First-principles data

compound & space group & method & remark & volume [Å³/atom] & observed \\
\hline
Sc6TaO12 & R-3 & SevenNet-l3i5 (machine-learned potential) & - & 11.7 & - \\
Ba2Zn3GaSn4 & P-4m2 & r2SCAN+SOC & - & 25.9 & - \\
Sr2FeO3 & Immm & MACE-MPA-0 (machine-learned potential) & - & 15.6 & - \\
Ru4Pd2Ni2Si7Ge & Cm & GGA-PBEsol & - & 13.4 & - \\
HfTiNi2GaBi & Fdd2 & SevenNet-l3i5 (machine-learned potential) & - & 18.2 & - \\
Rb2PdPtO4 & Amm2 & r²SCAN & - & 21.5 & - \\
rubidium tetrachlorochromate(II) & I4/mmm & GGA-PBEsol & - & 27.6 & volume = 29.78 Å³/atom (diffraction) \\
PdAuBi6 & R-3 & GGA-PBEsol & - & 27.5 & - \\
CaMgIn & P4/nmm & r²SCAN & - & 27.9 & - \\
CsO4Br & I4_1/amd & r²SCAN & - & 20.2 & volume = 20.42 Å³/atom (diffraction) \\
Ni8B3C & P422 & r²SCAN & - & 8.5 & - \\
PtGeS4 & P2/m & r2SCAN+D3(BJ) & - & 19.3 & - \\
Au3Al3SeS5 & Cm & HISS & - & 19.8 & - \\
Pt5In2 & Cccm & r²SCAN & - & 17.1 & - \\
BaPbZr2O6 & R3 & SevenNet-l3i5 (machine-learned potential) & - & 16.7 & - \\
Tl2TaCl6 & P-3m1 & GGA-PBEsol & - & 26.2 & - \\
Hf6FeSn2 & P-62m & r2SCAN+rVV10 & - & 20.4 & - \\
lanthanum oxybromide & P4/nmm & r²SCAN & - & 21.8 & volume = 21.07 Å³/atom (diffraction) \\
MnPbTeO6 & P312 & HSE & not the ground state & 13.6 & - \\
CaMg5La4 & P4/mmm & r²SCAN & - & 31.6 & - \\
Ag2CdSiSe2Te2 & Fmm2 & HSE & - & 28.8 & - \\
CaLa2Zn & Immm & PET-OMAD-S (machine-learned potential) & - & 29.4 & - \\
Ir4Rh5 & I4/mmm & GGA-PBEsol & - & 13.7 & - \\
Ba2ZnIn & Fm-3m & r2SCAN+SOC & - & 36.7 & - \\